- orthorhombic LaAl (Cmcm): BEEF-vdW volume 26.6 A^3/atom
- cotunnite-type SrH2 (Pnma): MS2 volume 14.7 A^3/atom [experiment: volume 14.93 Å³/atom (293 K, diffraction)]
- CdCl2-type CoCl2 (R-3m): r2SCAN+D4 volume 20.8 A^3/atom [experiment: volume 21.09 Å³/atom (diffraction)]
- delta-NaAsSe2: vdW-DF-cx volume 25.9 A^3/atom [experiment: volume 26.13 Å³/atom (diffraction)]
- CaFeSi2O6 (C2/c): rVV10 volume 11.4 A^3/atom [experiment: volume 11.25 Å³/atom (diffraction)]
- Mn5Si3-type Zr5Si3 (P63/mcm): optB88-vdW volume 19.3 A^3/atom [experiment: volume 18.71 Å³/atom (diffraction)]
- wurtzite-stannite Cu2CdGeS4 (Pmn2_1): optB86b-vdW volume 19.9 A^3/atom [experiment: volume 19.85 Å³/atom (diffraction)]
- orthorhombic CoP: DFT (LDA) volume 10.8 A^3/atom [experiment: volume 11.66 Å³/atom (diffraction)]
- cubic Laves phase SmRh2: PET-OMat (a learned potential that was trained on PBE), at its own relaxed structure and not DFT's volume 18.4 A^3/atom [experiment: volume 17.61 Å³/atom (diffraction)]
- CoB (Pnma): DFT-r2SCAN volume 7.5 A^3/atom [experiment: volume 7.86 Å³/atom (diffraction)]
- monoclinic KSi2P3 (C2/c): DFT-r2SCAN volume 22.6 A^3/atom [experiment: volume 22.44 Å³/atom (296 K, diffraction)]
- C14 TiCr2: rVV10 volume 13.6 A^3/atom [experiment: volume 14.05 Å³/atom (diffraction)]